Calculated properties

1. Ba1 Ca1 Cd1 P2 (space group Cmc21, No. 36), lattice parameters set to BaCaZnP2 values: GLLB-SC directionally averaged hole effective mass (harmonic mean) 0.373 m₀
2. Zr2VNiGe2 (space group P-4m2): LDA (remark: without LO-TO splitting) highest optical phonon frequency at Γ 321 cm⁻¹
3. La2Ni2Au (space group Cmmm), -0.8% biaxial strain in the (001) plane: r²SCAN DOS near E_F (about ±0.2 eV) 0.763 states/eV per atom, strain-induced change in total energy 0.943 meV/atom, average in-plane stress (σ_xx + σ_yy)/2 (tensile > 0) -0.919 GPa
4. C6H2Cl2O4 (space group P21/c), -2% biaxial strain in the (001) plane: r²SCAN effective mass of electrons 2.93 m₀
5. monoclinic benzene (C6H6): rVV10 mean atomic volume 9.2 Å³ per atom [observed: volume = 8.37 Å³/atom (120 K, diffraction)]
6. Cu1 Ga1 Zr1 (space group P63/mmc, No. 194): revTPSS (remark: doubtful: it includes the strain energy of another functional's geometry) formation enthalpy -0.49 eV per atom
7. Mn4 Ti1 V1 (space group P-3m1, No. 164): MVS DOS near E_F (about ±0.4 eV) 1.330 states/eV per atom
8. Bi1 In2 Ni6 Sb1 (space group P-6m2, No. 187): MACE-MPA-0 (machine-learned potential) C44 42.90 GPa, isotropic Poisson ratio (VRH) 0.325, longitudinal wave velocity of the polycrystalline aggregate 4.205 km/s, S-wave velocity of the polycrystalline material 2.143 km/s, Debye temperature Θ_D from the average sound velocity 281.8 K